Calculated properties

In the lab, CaTiSiO5 (C2/c) shows a volume of 12.44 Å³/atom (diffraction). SevenNet-0 (machine-learned potential) predicts that CaTiSiO5 (space group C2/c) has a cell volume per atom of 11.9 Å3/atom.
When HgS (F-43m) is measured, the volume is 25.05 Å³/atom (diffraction). PBEsol+D3(BJ) predicts that beta-HgS (space group No. 216) has a cell volume per atom of 25.2 Å3/atom.
PBE predicts that cubic double perovskite Ba2CdOsO6 has a cell volume per atom of 14.9 Å3/atom.
PBE predicts that TiSi2O6 (space group No. 21) (C222 ordered phase, 67% dissimilar pairs) has a cell volume per atom of 16.1 Å3/atom.
rigid-ion Morse (force field) predicts that BaSr2MgGe2O8 (space group No. 164) ((0001) plane strained biaxially by -1.5%) has a cell volume per atom of 14.1 Å3/atom.
r2SCAN predicts that CuAl5 (space group No. 59) (pressure: 1.5 GPa) has a cell volume per atom of 14.9 Å3/atom.
PBEsol predicts that Hf3Nb5N8 (space group No. 25) has a cell volume per atom of 10.8 Å3/atom.
PBE gives InAl2N3 (space group No. 156) a cell volume per atom of 12.4 Å3/atom.